At the HSE06+D3(BJ) level, Hf₂VS₆ (space group No. 148) ((0001) biaxial strain, ε = -1.5%) shows a net magnetic moment μ of 0.11 μB/atom. At the SevenNet-l3i5 (machine-learned potential) level, IrAlCoCu (space group No. 156) shows a volume per atom of 13.0 Å^3/atom. According to r²SCAN, Fe3AlSiGe (space group P4mm) has a density of 7.427 g/cm3 and a mean distance to the closest neighbouring atom of 2.393 Å. According to MACE-MPA-0 (machine-learned potential), Y₆Co₄AgAu (space group No. 139) has a Voigt–Reuss–Hill shear modulus of 34.67 GPa, a Hill-averaged Young's modulus of 90.56 GPa, an elastic tensor component C11 of 119.8 GPa, an elastic tensor component C12 of 57.40 GPa, an elastic tensor component C13 of 55.07 GPa and an elastic tensor component C33 of 125.7 GPa. At the r²SCAN level, CdZn3Se3Te (space group R3m) (on the lattice of MgZn3Se3Te) shows a mean distance to the closest neighbouring atom of 2.472 Å and a ⟨d⟩ from the Cd site to its 4 NNs of 2.648 Å. According to SevenNet-l3i5 (machine-learned potential), NdIrAs (space group No. 109) has a lowest zone-centre optic mode frequency (negative when imaginary) of 40.69 cm⁻¹. According to HLE17, SiO₂ (space group No. 230) has a calculated E_g of 6.93 eV. Experimentally, SiO2 (quartz, P3121) has a band gap of 9.0 eV (approximate). According to MN12-SX, ZnCN₂ (space group No. 166) (+2% uniaxial deformation along [11̄00]) has a calculated minimum vertical band gap of 4.299 eV. At the PBEsol level, Mn2FeAl3 (space group P4/mmm) (+1% biaxial strain in the (001) plane) shows a net magnetic moment μ of 0.00 μB/atom. According to Stillinger-Weber (force field), Cd₄HgS₄Te (space group No. 8) ((001) biaxial strain, ε = -0.8%) has a volume per atom of 26.2 Å^3/atom. According to r²SCAN, La₂YNi₉ (space group No. 166) has a formation energy of -0.30 eV/atom. At the HSE06 level, Pb3SiO5 (space group I4/mcm) (on the lattice of Ba3SiO5) shows a calculated minimum vertical band gap of 2.831 eV. At the r²SCAN level, W₂AlC (space group No. 194) (+3.38% shear, axes [112̄0] and [0001]) shows a D(E) averaged from about 0.2 eV below to about 0.2 eV above E_F of 0.619 states/eV per atom, a strain energy of 6.647 meV/atom and a tangential stress of 4.640 GPa. According to SCAN+rVV10, Fr4K2ICl5 (space group P-3m1) (at 4 GPa) has a hole conductivity effective mass (directional harmonic mean) of 1.398 m₀. According to PBEsol, Ni3Au6Sn2Bi (space group P3m1) has a calculated E_g of 0.00 eV. At the RPA@r2SCAN level, Ti₄AuAsO₂ (space group No. 187) shows a formation energy of -1.51 eV/atom. According to r²SCAN, Mg3Sn3Se4Te2 (space group C2/m) has a density of 5.297 g/cm3, a mean distance to the closest neighbouring atom of 2.875 Å, a lattice constant a of 13.10 Å, a lattice constant b of 5.991 Å, a unit cell dimension c of 8.364 Å and a conventional-cell β of 107.2 degrees. At the LDA level, α-CsPbBr₃ shows a formation energy of -1.56 eV/atom. According to PBEsol+SOC, YSe (space group No. 221) has a D(E) averaged from about 0.2 eV below to about 0.2 eV above E_F of 0.922 states/eV per atom. According to PET-MAD-S 1.6 (machine-learned potential), SnS (space group P21/m) (+3% biaxial strain in the (010) plane, other dimensions held) has a strain energy of 6.122 meV/atom and an average in-plane stress (σ_xx + σ_yy)/2 (tensile > 0) of 1.133 GPa. At the PBEsol level, Au5Sn (space group P2/m) shows a volume per atom of 17.9 Å^3/atom. In the lab, Au5Sn (R32) shows a volume of 17.88 Å³/atom (diffraction). According to r²SCAN, BiO₂ (space group No. 141) has a density of 7.590 g/cm3, a mean distance to the closest neighbouring atom of 2.219 Å, a lattice constant a of 4.250 Å, a unit cell dimension c of 11.68 Å and a minimum distance from Bi to any other atom of 2.219 Å. According to r²SCAN, NiAs-type ScTe (space group No. 194) (under biaxial strain of -1.5% in the (101̄0) plane, other dimensions fixed) has a 589 nm reflectivity of 24.08 %, a real refractive index (589 nm) of 1.773, an optical extinction coefficient at a wavelength of 589 nm of 1.285, a real refractive index (193 nm) of 2.098 and an optical extinction coefficient at a wavelength of 193 nm of 2.289. According to r²SCAN, Ga₃In₂SbN₃As₃ (space group No. 157) has a calculated E_g of 0.00 eV.